{"formula": "Al8AsSb7", "sg": "No. 156", "xc": "HSE", "theoretical largest energy gap near the Fermi level [eV]": 0.912, "theoretical energy gap between occupied and unoccupied states [eV]": 0.912}
{"formula": "BeZnSn2As4", "sg": "No. 121", "case": "neutral antisite Zn on the Sn sublattice (ZnSn), 32-site supercell", "xc": "r²SCAN", "theoretical largest energy gap near the Fermi level [eV]": 0.357, "theoretical energy gap between occupied and unoccupied states [eV]": 0.000}
{"formula": "Na3InCl6", "sg": "No. 146", "case": "Pb substituting for Na (PbNa) (site 3 of 3), substitution level 1/9", "xc": "DD-RSH-CAM", "remark": "doubtful", "theoretical largest energy gap near the Fermi level [eV]": 2.799}
{"formula": "Cs3YF6", "sg": "P-1", "case": "Se substituting for F (site 1 of 3), 1 in 18", "xc": "DD-r2SCANH", "remark": "doubtful", "theoretical largest energy gap near the Fermi level [eV]": 4.739}
{"formula": "MgHg3Zn2Te6", "sg": "No. 156", "xc": "HSE", "theoretical largest energy gap near the Fermi level [eV]": 0.599, "theoretical energy gap between occupied and unoccupied states [eV]": 0.599}
{"formula": "SrHfO3", "sg": "No. 63", "case": "In substituting for Sr (InSr) (4-fold site), substitution level 1/8", "xc": "vdW-DF-C09", "theoretical largest energy gap near the Fermi level [eV]": 1.758, "theoretical energy gap between occupied and unoccupied states [eV]": 0.229, "experiment": "undoped SrHfO3 (cubic perovskite, Pm-3m): band gap 6.1 eV"}
{"formula": "Cs2RuCl2Br4", "sg": "I4/mmm", "xc": "r²SCAN", "theoretical largest energy gap near the Fermi level [eV]": 0.671, "theoretical energy gap between occupied and unoccupied states [eV]": 0.250}
{"formula": "Zn4STe3", "sg": "No. 38", "case": "Sb substituting for Te (SbTe) (site 1 of 2), substitution level 1/12", "xc": "r²SCAN", "theoretical largest energy gap near the Fermi level [eV]": 0.739, "theoretical energy gap between occupied and unoccupied states [eV]": 0.000}
{"formula": "Y2SiMoO8", "sg": "No. 5", "case": "neutral F interstitial (F(i)), 24-site supercell", "xc": "HSE", "remark": "doubtful: a hybrid seldom loses a moment, so this one has probably kept a false state from its start", "theoretical largest energy gap near the Fermi level [eV]": 3.374, "theoretical energy gap between occupied and unoccupied states [eV]": 0.000, "net spin magnetisation per cell [μB]": 0.000, "highest spin magnetic moment among all atomic sites [μB]": 0.005}
{"formula": "Zn6S3Se2Te", "sg": "No. 8", "case": "Cl substituting for S (ClS) (site 2 of 3), substitution level 1/9", "xc": "GGA-PBEsol", "theoretical largest energy gap near the Fermi level [eV]": 0.865, "theoretical energy gap between occupied and unoccupied states [eV]": 0.000}
{"formula": "InSb3S2Te4", "sg": "P1", "xc": "r2SCAN+D3(BJ)", "theoretical largest energy gap near the Fermi level [eV]": 0.443, "theoretical energy gap between occupied and unoccupied states [eV]": 0.443}
{"formula": "CdZn5S2Se4", "sg": "No. 156", "xc": "GGA-PBEsol", "theoretical largest energy gap near the Fermi level [eV]": 1.204, "theoretical energy gap between occupied and unoccupied states [eV]": 1.204}
{"formula": "Ca5Ge3O11", "sg": "No. 2", "case": "Bi substituting for Ge (BiGe) (site 3 of 3), substitution level 1/6", "xc": "HSE", "theoretical largest energy gap near the Fermi level [eV]": 2.084, "theoretical energy gap between occupied and unoccupied states [eV]": 1.874, "net spin magnetisation per cell [μB]": 1, "highest spin magnetic moment among all atomic sites [μB]": 0.348}
{"formula": "Cd5Hg3Te8", "sg": "No. 81", "xc": "HSEsol", "theoretical largest energy gap near the Fermi level [eV]": 0.923, "theoretical energy gap between occupied and unoccupied states [eV]": 0.923, "isotropic shear modulus μ (Hill approximation) [GPa]": 16.04, "polycrystalline Young's modulus (Hill) [GPa]": 42.99, "single-crystal elastic constant C11 [GPa]": 57.65, "single-crystal elastic constant C12 [GPa]": 38.50}
{"formula": "K2Li2SSe", "sg": "No. 99", "xc": "LDA", "theoretical largest energy gap near the Fermi level [eV]": 2.572, "theoretical energy gap between occupied and unoccupied states [eV]": 2.572}
{"formula": "AgNb3O8", "sg": "No. 8", "case": "S substituting for O (SO) (site 7 of 8), 6.25% S doping", "xc": "HISS", "theoretical largest energy gap near the Fermi level [eV]": 3.713, "theoretical energy gap between occupied and unoccupied states [eV]": 3.713}
{"formula": "scheelite-type YVO4", "sg": "No. 88", "case": "W substituting for vanadium (W(V)), substitution level 1/4", "xc": "B3LYP", "theoretical largest energy gap near the Fermi level [eV]": 3.103, "theoretical energy gap between occupied and unoccupied states [eV]": 0.000, "net spin magnetisation per cell [μB]": 1, "highest spin magnetic moment among all atomic sites [μB]": 0.492, "experiment": "undoped YVO4 (zircon, I41/amd): band gap 3.8 eV (single crystal, optical absorption and reflectance)"}
{"formula": "Cd3Hg2Te5", "sg": "No. 8", "case": "neutral Te monovacancy (VTe) (next to 3 Cd and 1 Hg), 30-site supercell", "xc": "r²SCAN", "theoretical largest energy gap near the Fermi level [eV]": 0.756, "theoretical energy gap between occupied and unoccupied states [eV]": 0.756}
{"formula": "YSc2InN4", "sg": "No. 12", "case": "Zr substituting for Sc (ZrSc) (site 2 of 3), substitution level 1/12", "xc": "HSE", "theoretical largest energy gap near the Fermi level [eV]": 1.782, "theoretical energy gap between occupied and unoccupied states [eV]": 0.000}
{"formula": "Cs2Au2SnS4", "sg": "Fddd", "xc": "GGA-PBEsol", "remark": "doubtful: it relaxed to a cell whose proportions differ from the given one's by over 8%", "theoretical largest energy gap near the Fermi level [eV]": 1.908, "theoretical energy gap between occupied and unoccupied states [eV]": 1.908}
{"formula": "ZnIn2SiO6", "sg": "No. 148", "xc": "r2SCAN+rVV10", "theoretical largest energy gap near the Fermi level [eV]": 2.345, "theoretical energy gap between occupied and unoccupied states [eV]": 2.345}
{"formula": "ZnGaNO", "sg": "No. 29", "case": "Ti substituting for Ga (TiGa), substitution level 1/8", "xc": "GGA-PBEsol", "theoretical largest energy gap near the Fermi level [eV]": 1.544, "theoretical energy gap between occupied and unoccupied states [eV]": 0.000}
{"formula": "RbCrCl3", "sg": "P-1", "case": "neutral Cr vacancy (4-fold site), 30-atom cell", "xc": "GGA-PBEsol", "remark": "not the ground state; doubtful: it relaxed to a cell whose proportions differ from the given one's by over 8%", "theoretical largest energy gap near the Fermi level [eV]": 0.539, "theoretical energy gap between occupied and unoccupied states [eV]": 0.074}
{"formula": "In5Ga3As8", "sg": "No. 156", "case": "Fe substituting for Ga (FeGa), substitution level 1/6", "xc": "r2SCANh", "theoretical largest energy gap near the Fermi level [eV]": 0.575, "theoretical energy gap between occupied and unoccupied states [eV]": 0.575, "net spin magnetisation per cell [μB]": 5, "highest spin magnetic moment among all atomic sites [μB]": 3.781}